Calculations on orthorhombic BeGeN$_2$ (space group Pna2$_1$, No. 33) with r2SCAN yield a calculated bandgap energy of 4.14 eV. Measurements on BeGeN2 (Pmc21) find a band gap of 4.9 eV (powder, diffuse reflectance).
Calculations on orthorhombic YAlS$_3$ (space group Ama2, No. 40) with r2SCAN yield a high-frequency dielectric constant ε$_∞$ of 4.29, a frequency of the lowest-lying optic mode at the zone centre of 40 1/cm, a frequency of the highest optical mode at the Γ point (LO–TO splitting included) of 531 1/cm and a mean polar phonon frequency of 231 1/cm.
Calculations on trigonal HfTi$_2$C$_3$ (space group P-3m1, No. 164) (spin-orbit: if heavy) with the Boltzmann equation for a metal (r2SCAN, scaled by Ziman's formula, with PBEsol's spin-orbit correction) yield a r2SCAN Ziman electron-phonon resistivity at 77 K, SOC-corrected where applicable of 0.68 micro-ohm cm.
Calculations on tetragonal NdCd$_6$ (space group P4/mmm, No. 123) with r2SCAN yield a mass per unit volume of 7.89 g/cm³, a decomposition energy ΔE$_d$ (compound minus competing phases) of 57 meV atom⁻¹ and a total DOS at the Fermi energy of 0.58 per eV per atom.
Calculations on the (110) cubic HoIn$_3$ surface (space group Pm-3m, No. 221) with r2SCAN yield a surface energy per unit area of 0.87 J m-2.
With isotropic Eliashberg theory in r2SCAN, we obtain for tetragonal CaNi$_5$Si$_2$ (space group I4/mmm, No. 139) (spin-orbit: if heavy) an isotropic Eliashberg T$_c$ of 0.0 K.
With r2SCAN+rVV10, we obtain for tetragonal ordered AgCd$_{0.5}$Zn$_{1.5}$GaS$_4$ (space group P-4, No. 81) a mass per unit volume of 4.56 g/cm³, a decomposition energy ΔE$_d$ (compound minus competing phases) of 9 meV atom⁻¹ and a cohesive energy of 3.48 eV atom⁻¹.
Calculations on LiLa2SbO6 (space group P21/c) with HSE06, of the electrons alone, at long wavelengths yield a n$_{max}$ − n$_{min}$ of 0.035 and an optical index n of 1.972.
Calculations on GeSiTb2 (space group #38) with r2SCAN yield an E$_f$ of -0.94 eV atom⁻¹.
Calculations on La4O4TeS2 (space group Amm2) with r2SCAN yield a B$_0$ of 80 GPa.
Calculations on V3Te2 (space group I4/mmm) with r2SCAN+rVV10 yield a mean interband contribution to Im ε between 800 and 2500 nm of 25.2, a volume-normalized absorption cross-section of a small spherical particle in water, averaged over λ = 700–1350 nm of 3.8 μm² per μm³ and a volume-normalized absorption cross-section of a small spherical particle in water, averaged over λ = 400–700 nm of 11.9 μm² per μm³.
Calculations on Mg2Cu3Si (space group P63/mmc) with r2SCAN yield a calculated bandgap energy of 0.00 eV.
With r2SCAN+U+rVV10, we obtain for Mn3(SeO3)4 (space group P-1) an E$_f$ of -1.29 eV atom⁻¹.
Calculations on monoclinic HgTeO$_4$ (space group C2/c, No. 15) (gap: own) with r2SCAN, with independent particles yield a highest principal refractive index n$_{max}$ (λ → ∞) of 2.19 and an oscillator energy in the single-oscillator model of refractive index dispersion of 6.8 eV.
With r2SCAN+rVV10, we obtain for the (10-12) hexagonal bismuth phosphate surface (space group P3$_1$21, No. 152) (remark: perhaps lowered by a distortion) a surface energy per unit area of 0.77 J m-2.
With r2SCAN, we obtain for KZn4P3 (space group R-3m) (temperature: 300, doping: 20) a conductivity effective mass at an electron concentration of 10²⁰ cm⁻³ and 300 K of 0.36 m₀, a Fermi surface complexity factor at room temperature for an electron concentration of 10²⁰ cm⁻³ of 14.5, a peak thermoelectric power factor (PF) for electrons at room temperature with a constant relaxation time of 10 fs of 34.3 μW/(cm K²), a maximum n-type power factor along the best axis at room temperature (τ = 10 fs) of 50.1 μW/(cm K²), a ratio of the maximum n-type power factor along the best axis to the worst-axis power factor at the same carrier concentration and 300 K of 17.0 and a p-type conductivity mass at room temperature and a doping level of 10²⁰ cm⁻³ of 0.56 m₀.